{"formula": "ZrSnS4", "sg": "P2/m", "xc": "PBE+D3(BJ)", "volume [Å³/atom]": 22}
{"formula": "ordered LuTa0.5Nb0.5O4", "sg": "No. 71", "xc": "PBEsol", "volume [Å³/atom]": 13}
{"formula": "Rb2AgInBrCl5", "sg": "I4mm", "xc": "PET-MAD-S 1.6 (machine-learned potential)", "volume [Å³/atom]": 29}
{"formula": "ordered In0.5Ga0.5N", "sg": "No. 115", "xc": "PBE", "volume [Å³/atom]": 14}
{"formula": "brucite-type H2FeO2", "xc": "rev-vdW-DF2", "volume [Å³/atom]": 8, "observed": "H2FeO2 (Cmcm): volume = 7.45 Å³/atom (diffraction)"}
{"formula": "Sc5AlN6", "sg": "No. 12", "xc": "PBE", "volume [Å³/atom]": 11}
{"formula": "PtNiSiGe", "sg": "No. 4", "xc": "r2SCAN", "volume [Å³/atom]": 14}
{"formula": "ordered WVS2.5Te1.5", "sg": "No. 8", "xc": "r²SCAN+D3(BJ)", "volume [Å³/atom]": 20}